{"compound": "SbNbAs2I2", "space_group": "Imm2, orthorhombic", "method": "DFT (PBE)", "remark": "doubtful: the average over energy may be far from the value at the Fermi level itself, and can even change the other way", "N(E) within ~0.4 eV of EF [states/eV per atom]": 0.338}
{"compound": "Ga4Se3S", "space_group": "P3m1, trigonal", "system": "[11-20]–[0001] shear strain: +3.6%", "method": "vdW-DF", "directionally averaged hole effective mass (harmonic mean) [m_0]": 0.270}
{"compound": "Ni3Cu3Sn2 intermetallic", "space_group": "Pm, monoclinic", "method": "PET-OMat-S (machine-learned potential)", "cell volume per atom [Å^3/atom]": 14}
{"compound": "wurtzite SiGe", "space_group": "P6_3mc, hexagonal", "method": "BLYP", "remark": "without LO-TO splitting", "maximum zone-center phonon frequency (no LO-TO splitting) [1/cm]": 381, "experimental value": "Si0.5Ge0.5 (diamond-type random alloy, Fd-3m): highest zone-centre phonon = 490 cm⁻¹ (film, 300 K, Raman scattering)"}
{"compound": "LiAg2In intermetallic", "space_group": "Fm-3m, cubic", "system": "with the lattice vectors of LiAg2Ge", "method": "DFT (PBEsol)", "c44 [GPa]": 58.60, "isotropically averaged Drude plasma energy [eV]": 8.674, "ρ0λ averaged over transport directions [10⁻¹⁶ Ω m²]": 8.794, "VRH Poisson's ratio": 0.400}
{"compound": "TaWSe2Te2", "space_group": "P3m1, trigonal", "system": "+0.75% (0001) biaxial strain", "method": "DFT (LDA)", "remark": "doubtful", "N(E) within ~0.4 eV of EF [states/eV per atom]": 0.459}
{"compound": "V3FeSi4 (vanadium iron silicide)", "space_group": "R3, rhombohedral", "method": "MACE-MPA-0 (machine-learned potential)", "remark": "without LO-TO splitting", "maximum zone-center phonon frequency (no LO-TO splitting) [1/cm]": 423}
{"compound": "Si2GeO6", "space_group": "C222, orthorhombic", "system": "-2.4% (001) biaxial strain, out-of-plane dimension fixed", "method": "DFT (PBEsol)", "remark": "doubtful", "energy relative to the unstrained structure [meV per atom]": 13.88}